Calculated properties

[LAK] SrPbO3 (strontium plumbate) (R-3c): theoretical band gap = 0.78 eV; vs experimental value: SrPbO3 (Pnma): band gap = 1.76 eV (optical)
[DFT-PBEsol] LaLu5IrS2 (Amm2): theoretical band gap = 0.00 eV